{"compound": "B2 rubidium iodide", "system": "(001) plane strained biaxially by -1%", "method": "GW (G0W0@PBE)", "computed band gap [eV]": 5.59, "expt.": "unstrained RbI (rocksalt, Fm-3m): band gap = 6.1 eV"}
{"compound": "Co3SeSn2S", "space_group": "#160", "method": "RPBE", "computed band gap [eV]": 0.00}
{"compound": "ScAl3N4", "space_group": "Pm-3m", "method": "r2SCAN0", "computed band gap [eV]": 4.52}
{"compound": "cadmium monosulfide", "space_group": "#186", "system": "uniaxially strained by -0.75% along [0001]", "method": "HSE06@PBE", "computed band gap [eV]": 2.06, "expt.": "unstrained CdS (hexagonal (greenockite)): band gap = 2.42 eV (direct)"}